Simulation summary

| formula | space group | theory | remark | formation enthalpy [eV/atom] | experimental value |
|---|---|---|---|---|---|
| Zr₂NiGa₃ | R3̄m, No. 166 | mBEEF | doubtful: it includes the strain energy of another functional's geometry | -0.66 | - |
| Ni₃Sn | P6₃/mmc, No. 194 | RPA@r²SCAN | - | -0.19 | formation enthalpy -0.243 eV per atom |
| Ge₁₀SiC | Cm, No. 8 | HSE | - | 0.24 | - |
| CsFe₂Bi₂ | I4/mmm, No. 139 | optB88-vdW | doubtful: it includes the strain energy of another functional's geometry | 0.08 | - |
| Cu₃TaS₃Te | R3m, No. 160 | HSE | - | -0.67 | - |
| Mg5Ir6Al | Immm | AM05 | doubtful: it includes the strain energy of another functional's geometry | -0.31 | - |
| MnPt₃Se₈ | C2/m, No. 12 | SevenNet-l3i5 (machine-learned potential) | doubtful: it includes the strain energy of another functional's geometry | -0.39 | - |
| Zr₈SiC₃ | R3̄m, No. 166 | r²SCAN+rVV10 | - | -0.61 | - |
| CsMg2Ca2As3 | Pmmm | revTPSS | doubtful: it includes the strain energy of another functional's geometry | -0.82 | - |
| InGaAlSb₃ | I4mm, No. 107 | PET-MAD-S 1.6 (machine-learned potential) | - | -0.01 | - |
| W₂CrTe₄Se₂ | P3m1, No. 156 | rev-vdW-DF2 | - | -0.13 | - |
| MnFe₅In₄ | P4/mmm, No. 123 | OFR2 | doubtful: it includes the strain energy of another functional's geometry | 0.26 | - |
| Sn3Cd3Se2Te4 | Cm | r²SCAN+rVV10 | - | -0.39 | - |
| MgMnCu₂N | P4/mmm, No. 123 | TPSS | - | 0.09 | - |
| Ti₅MoFe₆ | Immm, No. 71 | GGA-PBEsol | - | -0.35 | - |
| zincblende zinc sulfide | - | PET-OMat-S+D3(BJ) (machine-learned potential) | - | -0.88 | formation enthalpy -206 kJ/mol (sphalerite, 298 K) |
| Mo₂NbSe₂Te₄ | P3m1, No. 156 | SCAN+rVV10 | doubtful: it includes the strain energy of another functional's geometry | -0.48 | - |
| Zr₂PdNiSi₄ | Pm, No. 6 | GGA-PBEsol | - | -0.54 | - |
| W₂VCr₂N₅ | R3m, No. 160 | GGA-PBEsol | doubtful | -0.50 | - |
| B5N4Sb | Imm2 | WC | doubtful: it includes the strain energy of another functional's geometry | -0.55 | - |
| U₂W | I4/mmm, No. 139 | AM05 | doubtful: it includes the strain energy of another functional's geometry | 0.24 | - |
| Rb₂SnSe₂O₈ | R3̄m, No. 166 | SevenNet-l3i5 (machine-learned potential) | - | -1.16 | - |
| fluorite-type lead dioxide | - | rSCAN | doubtful: it includes the strain energy of another functional's geometry | -0.89 | PbO2 (β, tetragonal, P42/mnm): formation enthalpy -276.6 kJ/mol (298 K) |
| EuCo₄P₃ | P4/mmm, No. 123 | optPBE-vdW | - | -0.77 | - |
| PbPtN | P4₂/mmc, No. 131 | LAK | - | 0.20 | - |
| magnesium germanium phosphide | Amm2, No. 38 | r²SCAN | - | -0.27 | - |
| MnCoLi₂ | P4/mmm, No. 123 | GGA-PBEsol | - | 0.34 | - |
| HfPdNiAl | F4̄3m, No. 216 | SCAN | - | -0.79 | - |
| PdPt₂Sb₂ | R3̄m, No. 166 | SG4 | - | -0.40 | - |
| strontium arsenide | Immm, No. 71 | optB88-vdW | - | -1.21 | Sr3As2 (phase not stated): formation enthalpy -147.3 kcal/mol, or -1.278 eV/atom (298 K) |
| YScIn₆ | P4/mmm, No. 123 | rSCAN | doubtful: it includes the strain energy of another functional's geometry | -0.47 | - |
| ordered LaNiSn₀.₅Si₀.₅N | P4mm, No. 99 | r²SCAN | - | -0.99 | - |